- Ga2In5P7 (R3m), Ge_Ga (site 2 of 2), on 1 of 6 sublattice sites: r²SCAN (remark: doubtful) calculated widest gap in the density of states around EF 0.262 eV
- ZrGeO4 (I41/a), Zn substituting for Zr, 1 in 8: r²SCAN calculated widest gap in the density of states around EF 4.354 eV, calculated energy of the lowest unoccupied state relative to the highest occupied state 0.000 eV
- SeZr2 (P6_3/mmc), S_Se, on 1 of 8 sublattice sites: HSE06 energy of substitution -0.48 eV
- MgCd3HgTe5 (Cm): r²SCAN hole effective mass (harmonic mean over directions) 0.223 m₀
- Al9Mn3Si (P6_3/mmc), Pb_Al (13-fold site), on 1 of 18 sublattice sites: vdW-DF2 (remark: doubtful: the moment doesn't fit the electron count, so bands are partly filled on this k-mesh) net spin magnetization integrated over the cell 6.539 μ_B, largest on-site spin moment 1.369 μ_B
- β-indium monoselenide, C_Se, on 1 of 16 sublattice sites: r2SCAN+D3(BJ) calculated widest gap in the density of states around EF 0.451 eV, calculated energy of the lowest unoccupied state relative to the highest occupied state 0.350 eV [experiment: InSe (P63/mmc): band gap 1.34 eV (as the energy of the lowest free exciton, at 17 K, by optical absorption, on a single crystal)]
- F6MoNaTl2 (Fm-3m), Ge_Tl, on 1 of 8 sublattice sites: PBEsol (remark: doubtful: the moment doesn't fit the electron count, so bands are partly filled on this k-mesh) net spin magnetization integrated over the cell 12.1 μ_B, largest on-site spin moment 1.881 μ_B
- Ca2Zn4In3Ga (P-4m2), neutral Ga-on-In antisite (5-fold site), 30-atom cell: r2SCAN+D3(BJ)-ATM density of states N(E) averaged over approximately EF ± 0.4 eV 0.340 states/eV per atom